Calculated properties

| Compound | Symmetry | Case | observed | Method | Remark | Result |
|---|---|---|---|---|---|---|
| SrAg₂Si₂ | #139 | P = 2 GPa | - | PBEsol | - | density of states within about 0.2 eV of the Fermi level 0.289 states/eV per atom |
| Sn₃GeO₈ | #121 | (001) in-plane biaxial strain of -1.2% | - | PBEsol | - | lattice constant a 4.893 Å; lattice constant c 10.77 Å; density 7.172 g/cm³; mean distance to the nearest neighbour 1.924 Å; shortest distance from O to its first shell of neighbours 1.786 Å; longest distance from O to its first shell of neighbours 2.234 Å |
| ZrTi₃N₄ | #65 | - | - | r²SCAN | - | density of states within about 0.4 eV of the Fermi level 0.401 states/eV per atom |
| Li₆MgF₈ | #225 | (110) in-plane biaxial strain of +2% | - | PBEsol | doubtful | hole mass (harmonic mean over directions) 3.088 m_e |
| Mg₄SnSiO₈ | #216 | - | - | MACE-MPA-0+D3(BJ) (machine-learned potential) | - | formation energy -2.72 eV per atom |
| TiNbAl2 | P4/mmm | - | - | PET-OMat-S (machine-learned potential) | without LO-TO splitting | highest zone-center phonon 299 cm⁻¹ |
| Al₃B₅N₈ | #156 | - | - | r2SCAN+D3(BJ) | - | volume 10.1 Å³ per atom |
| fcc tin | - | - | Sn (I41/amd): shear modulus = 18 GPa; Sn (β (tetragonal), I41/amd): Young's modulus = 44 GPa | AM05 | - | density of states within about 0.2 eV of the Fermi level 0.526 states/eV per atom; mean Fermi velocity 15.30 10⁵ m/s; shear modulus (Hill average) 6.42 GPa; Young's modulus (Hill average) 18.55 GPa; elastic constant C11 56.35 GPa; elastic constant C12 55.38 GPa |
| ZnGeN₂ (zinc germanium nitride) | #160 | P = 15 GPa | - | PBEsol | - | lattice constant a 3.102 Å; lattice constant c 15.37 Å; density 6.458 g/cm³; mean distance to the nearest neighbour 1.835 Å; longest distance from N to its first shell of neighbours 2.001 Å; change in volume -7.388 % |
| Ag2Ga | P-62m | - | - | MACE-MPA-0 (machine-learned potential) | - | volume 17.3 Å³ per atom |
| Cu₃PAs | #187 | P = 2 GPa | - | MACE-MPA-0 (machine-learned potential) | - | volume 17.3 Å³ per atom |
| Sn3S2Se | P-3m1 | - | - | r²SCAN | - | formation energy -0.41 eV per atom |
| MgHg3ZnTe5 | Imm2 | +1.5% biaxial strain in the (100) plane | - | PET-OMAD-S (machine-learned potential) | - | volume 33.5 Å³ per atom |
| 2H-vanadium ditelluride | #194 | - | - | rev-vdW-DF2 | - | magnetic moment 0.29 μB per atom |
| Ge₅Se₂Te₃ | #166 | - | - | TPSS | doubtful | hole mass (harmonic mean over directions) 0.045 m_e |
| 2H-tungsten diselenide | #194 | - | band gap = 1.2 eV (2H) | r²SCAN | - | computed band gap 1.10 eV |
| c-hafnium oxide | - | - | HfO2 (monoclinic, P21/c): smallest direct gap = 5.61 eV (powder, 300 K, diffuse reflectance) | PBE | - | computed smallest direct gap 3.882 eV |
| IrRhAl₂ | #123 | - | - | PBEsol | - | formation energy -1.02 eV per atom |
| GaAl₂Sb₂As | #44 | - | - | r²SCAN | - | volume 27.1 Å³ per atom |
| CuTaCo₂ | #123 | - | - | PBEsol | doubtful: it includes the strain energy of another functional's geometry | formation energy -0.09 eV per atom |
| AlBP₂ | #38 | - | - | LDA | - | computed band gap 0.68 eV |
| NaLiCo2O4 | P2/m | - | - | MACE-MPA-0 (machine-learned potential) | - | lowest optical phonon at the zone centre (negative if imaginary) 140.9 cm⁻¹ |
| Ga₂AlAs₃ | #8 | - | - | WC | - | volume 23.2 Å³ per atom |
| zincblende SnGe | - | P = 3 GPa | - | GFN1-xTB (tight binding) | without LO-TO splitting | highest zone-center phonon 245 cm⁻¹ |